CdInSbS [R3m]
functional: DFT-PBEsol
remark: without LO-TO splitting
highest zone-center phonon frequency: 268 cm⁻¹

CoTe5 [P2/m, no. 10], at 3 GPa
functional: DFT-r2SCAN
volume: 26.9 Å³ per atom

trigonal Se, +3.38% shear strain between [0001] and [1-100]
functional: rev-vdW-DF2
lowest optical phonon at the zone centre (negative if imaginary): 113.6 cm⁻¹

hexagonal MnPtGa [P63/mmc]
functional: DFT-PBEsol
net magnetic moment: 1.15 μB per atom
expt.: saturation moment per atom = 1.1 μB (single crystal, 2 K, SQUID-VSM magnetometry)